Calculated properties

formula, space group, case, method, remark, result, experimental value
La2PtPdP2, P-6m2, "S_P defect (next to 3 Pd), on 1 of 8 sublattice sites", DFT-r2SCAN, -, N(E) within ~0.4 eV of E_F 0.432 states/eV per atom, -
KNaZn3O4, Cm, "neutral V_O defect (next to 2 Na and 2 Zn), calculated in a cell of 27 atoms", DFT-PBEsol, -, calculated widest band gap in the vicinity of the Fermi level 1.002 eV; calculated E_LUMO − E_HOMO 1.002 eV, -
RuRh3(100) slab, I4/mmm, film 5.7 angstroms in thickness, WC, -, vacuum work function 4.98 eV, -
VPt3S4Se4, -, "In_Pt defect (next to 3 S and 3 Se) in a sheet, on 1 of 9 sublattice sites", DFT-PBEsol, -, total magnetization of the cell 1.961 μB; maximum local spin moment 0.792 μB, -
Ba2NbMoO6, Fm-3m, "Sc_Mo defect, on 1 of 4 sublattice sites", DFT-r2SCAN, -, "length of lattice vector a 8.211 Å; doped-site bond distance d_avg, averaged over the 6 nearest neighbours 2.107 Å; volumetric strain based on volume per atom 0.165 %", -
ordered Cd0.125Zn0.875O, Pmm2, "neutral V_O defect (site 2 of 5), calculated in a cell of 32 atoms", DFT-HSE06, -, calculated widest band gap in the vicinity of the Fermi level 1.557 eV; calculated E_LUMO − E_HOMO 1.557 eV, -
Pu, Fddd, -, r2SCAN+SOC, -, N(E) within ~0.2 eV of E_F 1.839 states/eV per atom; avg. Fermi velocity v_F 2.014 10⁵ m/s, -
Sc3RhGa2, P4/mmm, -, DFT-PBEsol, -, ΔE_f -0.76 eV/atom, -
Heusler TaNi2Al(110) slab, -, film 12.6 angstroms in thickness, HSEsol+SOC, -, N(E) within ~0.2 eV of E_F 0.392 states/eV per atom, -
Mg3N2, Ia-3, "Be_Mg defect, on 1 of 24 sublattice sites", DFT-r2SCAN, -, calculated widest band gap in the vicinity of the Fermi level 2.085 eV; calculated E_LUMO − E_HOMO 2.085 eV, undoped Mg3N2 (Ia-3): band gap = 2.8 eV
ordered Ga0.5Al0.5As0.5Sb0.5(11-20) slab, R3m, film 6.3 angstroms in thickness, DFT-HSE06, -, calculated band gap E_g 0.73 eV, -
C14 CeOs2(10-10) slab, P63/mmc, film 9.2 angstroms in thickness, PET-OMat-S (machine-learned potential), -, specific surface energy 1.75 J/m^2, -
BaLaPd2Ga2, P-3m1, "(11-20) surface, 4.5 Å film", DFT-PBEsol, doubtful, N(E) within ~0.2 eV of E_F 0.928 states/eV per atom, -
wurtzite InP, P63mc, "Ni_In defect, on 1 of 18 sublattice sites", PET-OMat-S (machine-learned potential), -, energy of substitution 1.55 eV, -
Sc4FeZn3, P4/mmm, "(110) surface, 6.8 Å film", DFT-r2SCAN, -, N(E) within ~0.2 eV of E_F 0.815 states/eV per atom; spin polarization around the Fermi energy -10.53 %; maximum local spin moment 2.714 μB, -
Mg2Pd, I4/mcm, -, HISS, -, calculated band gap E_g 0.00 eV, -